K2NiF4-type Ca2GeO4 (I4/mmm); r2SCAN meta-GGA; mean atomic volume 12 Å³ per atom; vs experimental value: Ca2GeO4 (Pnma): volume 14.46 Å³/atom (295 K, diffraction)
triclinic C$_{12}$H$_4$F$_4$Cl$_2$O$_2$ (P$\bar{1}$); rVV10; calculated E$_g$ 1.2 eV
rhombohedral Ca$_6$W$_2$N$_6$O (R$\bar{3}$), under 6 GPa pressure; r2SCAN meta-GGA; dilatation ΔV/V -6.450 %
tetragonal Cr$_2$AgCu (P4/mmm); DFT (PBEsol); mean atomic volume 13 Å³ per atom
tetragonal HfTiGe$_2$O$_8$ (I$\bar{4}$), -1.6% (001) biaxial strain; PET-MAD-S 1.6 (machine-learned potential); mean atomic volume 10 Å³ per atom
Ge3SeTe2 (Pmmn); TPSS (remark: doubtful: it includes the strain energy of another functional's geometry); ΔE$_f$ -0.1 eV per atom
WCoRu3 (Cm), +0.5% uniaxial strain along [001]; DFT (PBEsol); electronic DOS in a window of about ±0.2 eV centered on the Fermi energy 0.984 states/eV per atom; elastic strain energy 0.293 meV per atom; stress along the uniaxial loading direction (positive for tension) 1.586 GPa
gamma-Ti3O5 (C2/c), -3.6% uniaxial strain along [100]; GFN1-xTB (tight binding); electronic DOS in a window of about ±0.4 eV centered on the Fermi energy 1.370 states/eV per atom; elastic strain energy 6.381 meV per atom; stress along the uniaxial loading direction (positive for tension) -5.944 GPa
tetragonal Ti$_2$Ag$_5$ (I4/mmm), +1.5% uniaxial strain parallel to [100]; r2SCAN meta-GGA; mean atomic volume 17 Å³ per atom
cubic Li$_2$CdIn (F$\bar{4}$3m); DFT (PBEsol); ΔE$_f$ -0.3 eV per atom
rhombohedral V$_3$Ta$_4$ (R$\bar{3}$); PET-OMAD-S (machine-learned potential); lowest optical phonon frequency at Γ (imaginary shown as negative) 78.50 cm⁻¹
trigonal ScGe$_2$SbTe$_5$ (P3m1), -1% (0001) biaxial strain; HSE06 hybrid DFT; calculated minimum vertical band gap 0.682 eV
Ta4CoFe3 (P4/mmm); PET-OMat-S (machine-learned potential); elastic stiffness constant C$_{44}$ 64.88 GPa; Hill-averaged Poisson ratio 0.365; v$_L$ (polycrystal) 4.612 km/s; transverse sound velocity v$_t$ of the polycrystalline aggregate 2.129 km/s; elastic Debye temperature θ$_D$ 293.4 K
LiNbO3-type ZnSnO3 (R3c), +1.2% uniaxial strain along [1-100]; PET-OMat-S (machine-learned potential); mean atomic volume 12 Å³ per atom
cubic MgBe$_3$Po$_4$ (P$\bar{4}$3m); PET-MAD-S 1.6+D3(BJ) (machine-learned potential); mean atomic volume 27 Å³ per atom
rhombohedral C$_3$H$_{12}$InN (R3m); HSE06+D3(BJ); electron band mass 1.46 m₀
hexagonal La$_2$NiCuGe$_2$ (P$\bar{6}$m2), +1% (0001) biaxial strain; DFT (PBEsol); length of lattice vector a 4.202 Å; lattice parameter c 8.291 Å; density ρ 7.141 g/cm^3; mean nearest-neighbour (NN) spacing 2.667 Å; distance from germanium to the closest atom in its first coordination shell 2.426 Å; maximum first-shell bond length around germanium 2.426 Å
RuCoAg2Al6 (P3m1); r2SCAN meta-GGA; bulk modulus B$_0$ 128 GPa
Ca3GeO5 (I4/mcm); DFT (PBEsol); elastic stiffness constant C$_{13}$ 69.84 GPa; elastic stiffness constant C$_{33}$ 179.2 GPa; elastic stiffness constant C$_{44}$ 62.09 GPa; Hill-averaged Poisson ratio 0.253; v$_L$ (polycrystal) 6.529 km/s; transverse sound velocity v$_t$ of the polycrystalline aggregate 3.753 km/s
cubic MoNi$_7$ (Fm$\bar{3}$m); r²SCAN-L; electron spin polarization in an energy window around E$_F$ -30.66 %; max. atomic spin moment m$_s$ 0.803 μ_B
monoclinic In$_2$AlGaS$_4$ (C2), under 6 GPa pressure; DFT (PBEsol); maximum first-shell bond length around aluminum 2.257 Å; dilatation ΔV/V -15.81 %
rhombohedral Co$_2$Pt$_2$Ni$_3$ (R3m); GAM; electronic DOS in a window of about ±0.2 eV centered on the Fermi energy 1.305 states/eV per atom; electron spin polarization in an energy window around E$_F$ -75.74 %; max. atomic spin moment m$_s$ 1.947 μ_B
orthorhombic GaB$_2$As$_2$Sb (Imm2), -0.5% (100) biaxial strain; PET-OMat-S (machine-learned potential); mean atomic volume 18 Å³ per atom
GeF4 (I-43m); HSE06+D3 (remark: doubtful: two programs disagree under rev-vdW-DF2); mean atomic volume 16 Å³ per atom; vs experimental value: volume 16.50 Å³/atom (diffraction)